Ca$_4$Ga$_6$O$_{13}$ (#217) by LDA => V/N 15.5 Å^3/atom
ordered ZnS$_{0.25}$Se$_{0.75}$ (#121), -1% uniaxial deformation along [001] by Stillinger-Weber (force field) => V/N 22.0 Å^3/atom
RuIn$_3$ (#136) by r²SCAN => V/N 22.5 Å^3/atom
V$_3$S$_2$ (#139), under an applied pressure of 1.5 GPa by r2SCAN+rVV10 => V/N 14.2 Å^3/atom
Mo$_4$Cu$_3$Pt (#35) by r²SCAN => V/N 14.0 Å^3/atom
MgTaIr$_2$ (#47) by r²SCAN => V/N 15.5 Å^3/atom
ordered GeAs$_{0.5}$P$_{0.5}$ (#109) by PBEsol => V/N 18.7 Å^3/atom
Mg$_2$HgZnTe$_2$Se$_2$ (#25) by r²SCAN => V/N 29.3 Å^3/atom
In2Al3P4Sb (R3m) by LDA => V/N 23.6 Å^3/atom
Ca2AgY (P4mm) by WC => V/N 30.9 Å^3/atom
tungsten diboride (#59) by PET-OMAD-S (machine-learned potential) => V/N 9.4 Å^3/atom; vs observed: WB2 (P6/mmm): volume 8.03 Å³/atom (diffraction)
Sr$_2$Ca$_2$SbBiO (#107), +2% uniaxial deformation along [001] by MS-PBEl => V/N 29.6 Å^3/atom
Li3CuCl4 (R3m) by r²SCAN => V/N 20.0 Å^3/atom
Cu$_2$In$_2$S$_3$O (#8) by PBEsol => V/N 19.9 Å^3/atom
Cd$_2$AsI (#122), under an applied pressure of 1 GPa by r²SCAN => V/N 33.1 Å^3/atom
NiAlPSe (#160) by HSE06 (remark: doubtful: it relaxed to a cell whose proportions differ from the given one's by over 8%) => V/N 19.2 Å^3/atom
elemental antimony (#139) by SCAN => V/N 27.3 Å^3/atom; vs observed: Sb (R-3m): volume 30.20 Å³/atom (diffraction)
TiP$_4$ (#12) by vdW-DF3-opt1 => V/N 16.8 Å^3/atom
Sr$_2$LuFeO$_6$ (#225) by vdW-DF2 (remark: not the ground state) => V/N 13.6 Å^3/atom
Sc$_3$WO (#221) by PBEsol => V/N 16.0 Å^3/atom
Cu$_2$B$_2$STe$_3$ (#5) by optPBE-vdW => V/N 20.3 Å^3/atom
CaMg$_2$Pd$_3$ (#123) by optPBE-vdW => V/N 18.1 Å^3/atom
ordered Cd$_{0.6}$Hg$_{0.4}$S (#160), -3% uniaxial deformation along [0001] by SevenNet-l3i5+D3(BJ) (machine-learned potential) => V/N 25.4 Å^3/atom
delafossite LaCuO$_2$ (#166) by r²SCAN => V/N 18.1 Å^3/atom; vs observed: volume 18.10 Å³/atom (diffraction)